DFT results

With r²SCAN, we obtain for the (110) surface of LaWN3 [Pna21] a surface energy of 1.5 J m-2.

With r²SCAN, we obtain for ScZr2NbN4 [I-4m2] a formation enthalpy of -1.8 eV per atom.

Calculations on β′-molybdic anhydride (element: Li) with r²SCAN yield a mean lithium binding energy at interstitial sites of 3.07 eV, an average Li insertion potential vs. Li metal of 3.07 V, a volume increase of the Li-filled structure relative to the unfilled host of -2.9 %, a number of Li atoms inserted per formula unit of 0.12 and an E_hull of the Li-filled phase (that phase excluded from the hull) of 9 meV per atom.

Calculations on SrYZr8C3N7 [P2/m] with GGA-PBEsol yield a shear elastic modulus of 162 GPa and a modulus of elasticity of 393 GPa.

Calculations on BaLaCuTe3 [Pnma] with r²SCAN yield a magnetic moment of 0.0 Bohr magnetons per atom.

With r2SCANh, we obtain for Zn16Sn16O47S [P1] a theoretical band-gap energy (incl. SOC) of 2.41 eV, a D_calc of 6.85 g/cm3 and an energy above the lowest-energy combination of other phases of 61 meV per atom.

Calculations on monoclinic barium carbonate [P2_1/m] with r2SCAN+rVV10 yield an average volume per atom of 15 Å³/atom. Experiment gives BaCO3 (Pnma) a volume of 15.19 Å³/atom (diffraction).

With r2SCAN+rVV10, we obtain for GaSiS [R-3m] a bulk modulus B_0 of 44 GPa.

With HSE, we obtain for LaInBiN [R3m] a formation enthalpy of -0.7 eV per atom.

Calculations on Hf2Zr4Ru7Ag2 [I4/mmm] with r²SCAN yield a formation enthalpy of -0.5 eV per atom.

With HSE, we obtain for AgAuAl2O4 [P2/m] a theoretical smallest direct gap of 2.74 eV and a theoretical band-gap energy (incl. SOC) of 1.98 eV.

With r²SCAN, we obtain for Ni12Zn9Sn2Ge [P-3m1] a bulk modulus B_0 of 165 GPa.

With r²SCAN, we obtain for La2Ti3O9 [I4/mcm] a magnetic moment of 0.0 Bohr magnetons per atom.

With r²SCAN, we obtain for CoNi2OsRhPt4 [I4mm] a shear elastic modulus of 124 GPa and a modulus of elasticity of 321 GPa.

Calculations on CuBe7Zn4 [R-3m] with r²SCAN yield a bulk modulus B_0 of 124 GPa.

Calculations on W2ReRh3 [P2/c] with the RPA on formation and cohesion (on r2SCAN's orbitals) yield a formation energy in the random phase approximation of -0.17 eV per atom and a cohesive energy E_coh from ACFDT-RPA of 7.12 eV per atom.

Calculations on Hf18Si11N22 [P-62m] with r²SCAN yield a magnetic moment of 0.0 Bohr magnetons per atom.

Calculations on CsRbTeCl2F4 [P-1] with HSE yield a theoretical smallest direct gap of 5.16 eV and a theoretical band-gap energy (incl. SOC) of 4.98 eV.

With r²SCAN, we obtain for Fe6CoAl [P4/mmm] a D_calc of 7.37 g/cm3, an energy above the lowest-energy combination of other phases of 23 meV per atom, a cohesive energy of 4.68 eV per atom and a Fermi-level density of states of 0.39 per eV per atom.

Calculations on Ta2NbS6 (20-1) [C2/m] with rev-vdW-DF2 yield a surface energy of 0.2 J m-2.

With r²SCAN, we obtain for HfZr2WC4 (10-11) [P6_3mc] a surface energy of 2.8 J m-2.

With r²SCAN, we obtain for Cd2TaNbO7 [Imma] a D_calc of 7.23 g/cm3, an energy above the lowest-energy combination of other phases of 7 meV per atom and a cohesive energy of 5.74 eV per atom.

Calculations on Li2MgAl4Te8 [C2] with HSE yield a theoretical smallest direct gap of 2.75 eV and a theoretical band-gap energy (incl. SOC) of 2.53 eV.

Calculations on Cu2C3Se2 [P2_1/m] with r²SCAN yield an average volume per atom of 17 Å³/atom.